Simulation summary

[r²SCAN] FrPdS2 [Cmcm, #63] (remark: without LO-TO splitting): highest-frequency Γ mode without LO–TO splitting = 357 cm⁻¹
[PBEsol] In4Bi3Sb [P-43m, #215] (remark: metallic, and in good metals electrons carry most of the heat; the lattice part leaves out scattering by electrons, so may be too high): mean κ_lat (T = 300 K) = 3.260 W m-1 K-1, average lattice thermal conductivity of the isotopically pure crystal at 300 K = 3.262 W m-1 K-1
[HSE06] CaMg2Ga2 [I4/mmm]: electronic DOS in a window of about ±0.2 eV centered on the Fermi energy = 0.388 states/eV per atom, c11 = 43.80 GPa, c12 = 56.67 GPa, c13 = 25.88 GPa, c33 = 101.8 GPa, c44 = 38.79 GPa
[HSE06] CsPdO6I [P312]: wavenumber of the lowest-lying optical phonon at the Brillouin zone centre (negative if imaginary) = 49.87 cm⁻¹
[r²SCAN] chalcopyrite magnesium silicon nitride, +3% (001) biaxial strain: average volume per atom = 10.7 Å³ per atom
[PET-OMat-S (machine-learned potential)] LaCoC2 [Amm2, #38]: E_f = -0.32 eV per atom
[r²SCAN] NbFePt2 [P4/mmm, #123]: wavenumber of the lowest-lying optical phonon at the Brillouin zone centre (negative if imaginary) = 72.76 cm⁻¹
[r²SCAN] Sr2AlO3H [I4mm, #107]: average volume per atom = 12.9 Å³ per atom
[HSE06] Ca2PSb2 [Immm, #71]: average volume per atom = 26.1 Å³ per atom
[PBEsol] Ca2PtAuP2 [P-6m2], +4.5% biaxial strain in the (001) plane, other dimensions held: electronic DOS in a window of about ±0.2 eV centered on the Fermi energy = 0.300 states/eV per atom, ΔE vs. the undeformed cell = 41.23 meV per atom, average in-plane stress (tensile positive) = 6.711 GPa
[PBEsol] Mg2CdZn3S6 [P3m1, #156]: E_f = -0.85 eV per atom
[HSE06+D3] montroydite (HgO) [Pnma], +3.38% shear strain between [100] and [001] (remark: doubtful: two programs disagree under rVV10): calculated Eg = 2.59 eV [measured: unstrained HgO (montroydite, Pnma): band gap 1.9 eV]
[PBEsol] GaAl5SbAs5 [P3m1, #156]: Debye temperature from elastic wave velocities = 344.4 K
[PBEsol] Pt4Pd6LiAg [I4/mmm, #139]: bulk modulus K = 187 GPa
[MACE-MPA-0 (machine-learned potential)] Zr3CuZn2 [P4/mmm]: c44 = 66.77 GPa, VRH Poisson's ratio = 0.329, longitudinal sound velocity vl (polycrystalline) = 4.673 km/s, polycrystalline shear wave velocity = 2.360 km/s, Debye temperature from elastic wave velocities = 299.7 K
[HISS] CaCoOS [Cmc21, #36], [010], [100] shear strain component = +1.5%: max. atomic spin moment ms = 2.488 μ_B, ΔE vs. the undeformed cell = 0.485 meV per atom, stress in shear = 0.603 GPa [measured: unstrained CaCoOS (P63mc): ordered moment 2.72 μB (for Co, 8 K, neutron powder diffraction)]